Computed values

[r²SCAN] tetragonal PdTh₂ in I4/mcm, #140: shear modulus = 21 GPa, Young's modulus = 58 GPa
[r2SCAN+rVV10] orthorhombic MgK₂Te₂ in Ibam, #72: shear modulus = 8 GPa, Young's modulus = 21 GPa
[r2SCAN+rVV10] tetragonal SnZnLi₂Te₄ in I4̄2m, #121: shear modulus = 13 GPa, Young's modulus = 34 GPa
[r2SCAN+U] monoclinic zinc orthovanadate (Zn₃V₂O₈) in C2/m, #12: shear modulus = 57 GPa, Young's modulus = 150 GPa
[r²SCAN] rhombohedral AlB in R3m, #160: shear modulus = 84 GPa, Young's modulus = 209 GPa
[r²SCAN] orthorhombic ZnPdSc in Cmcm, #63: shear modulus = 46 GPa, Young's modulus = 122 GPa
[r2SCAN+rVV10] monoclinic NdKGeS₄ in P2₁, #4: shear modulus = 16 GPa, Young's modulus = 40 GPa
[r²SCAN] inverse perovskite AlSc₃C: shear modulus = 91 GPa, Young's modulus = 212 GPa
[r2SCAN+U] hexagonal Mo₃Ni₂O₈ in P6₃mc, #186: shear modulus = 63 GPa, Young's modulus = 170 GPa
[r²SCAN] rhombohedral ZnRh₃Sr₂ in R3̄m, #166: shear modulus = 37 GPa, Young's modulus = 98 GPa
[r²SCAN] orthorhombic gadolinium tritelluride (GdTe₃) in Cmcm, #63: shear modulus = 19 GPa, Young's modulus = 48 GPa
[r2SCAN+U] tetragonal Cu₃GdBa₂O₆ in P4/mmm, #123: shear modulus = 46 GPa, Young's modulus = 122 GPa
[r2SCAN+U] monoclinic MnLaSrSbO₆ in Pc, #7: shear modulus = 64 GPa, Young's modulus = 167 GPa
[r2SCAN+U] hollandite titanium dioxide: shear modulus = 42 GPa, Young's modulus = 113 GPa [experiment: TiO2 (P42/mnm): Young's modulus 285.1 GPa (Hill average of measured elastic constants); TiO2 (rutile, P42/mnm): shear modulus 113.1 GPa]
[r²SCAN] Y2Ir2Zn in Immm: shear modulus = 44 GPa, Young's modulus = 117 GPa
[r2SCAN+rVV10] rhombohedral Ti₃PdSe₆ in R3̄, #148: shear modulus = 35 GPa, Young's modulus = 88 GPa
[r2SCAN+U+rVV10] monoclinic Co₃Li₄Sb₅O₁₆ in Cm, #8: shear modulus = 46 GPa, Young's modulus = 117 GPa
[r2SCAN+rVV10] orthorhombic RhHfLa in Pnma, #62: shear modulus = 21 GPa, Young's modulus = 57 GPa
[r²SCAN] rhombohedral In₃Se₄ in R3̄m, #166: shear modulus = 15 GPa, Young's modulus = 39 GPa
[r²SCAN] trigonal CuTmTe₂ in P3m1, #156: shear modulus = 27 GPa, Young's modulus = 69 GPa
[r²SCAN] MoFe2B4 in Immm: shear modulus = 193 GPa, Young's modulus = 465 GPa [experiment: Young's modulus 404 GPa (nanoindentation)]
[r2SCAN+rVV10] orthorhombic Zr₂HfO in Pnna, #52: shear modulus = 80 GPa, Young's modulus = 202 GPa
[r²SCAN] hexagonal Ti₂Hf in P6/mmm, #191: shear modulus = 65 GPa, Young's modulus = 161 GPa
[r²SCAN] orthorhombic AgCuLa₂ in Amm2, #38: shear modulus = 10 GPa, Young's modulus = 29 GPa